Simulation summary

SrMg₂₄Zn₃Ni₄O₃₂ (I4/mmm)
functional: r2SCAN+U
volume: 9.6 Å³ per atom

HfOsSi (P-62m)
functional: r2SCAN
volume: 15.6 Å³ per atom

CaBi₄O₉ (P2/c)
functional: r2SCAN
volume: 14.7 Å³ per atom

CaNbPd₆ (P4/mmm)
functional: r2SCAN
volume: 16.1 Å³ per atom

TiNiSi-type MnCoSi
functional: r2SCAN
volume: 12.0 Å³ per atom
experimental value: volume = 12.34 Å³/atom (diffraction)

Ge7Si9 (P1)
functional: r2SCAN
volume: 21.2 Å³ per atom

Mg₄Al₆O₁₂S (I4̄3m)
functional: r2SCAN
volume: 13.5 Å³ per atom

Ag3BeTe4 (I-42m)
functional: r2SCAN
volume: 28.6 Å³ per atom

La₁₅YMo₈O₄₈ (Cm)
functional: HSE06
volume: 16.1 Å³ per atom

Pd4InAs (Pmc21)
functional: r2SCAN
volume: 16.2 Å³ per atom

Sc₃₀C₄₀O (Pm), no spin
functional: r2SCAN
volume: 12.0 Å³ per atom

MgZnSi₂As₄ (I4̄)
functional: r2SCANh
volume: 22.3 Å³ per atom

huntite-type terbium aluminium borate
functional: r2SCAN
volume: 9.0 Å³ per atom
experimental value: volume = 9.06 Å³/atom (100 K, diffraction)

Zr₆PtGa (P4/mmm)
functional: r2SCAN
volume: 20.3 Å³ per atom

Nb5GaC2 (Immm)
functional: r2SCAN
volume: 14.5 Å³ per atom

Ba₇Sr₈TaO₄(O₂)₁₄ (P1)
functional: r2SCAN
volume: 15.9 Å³ per atom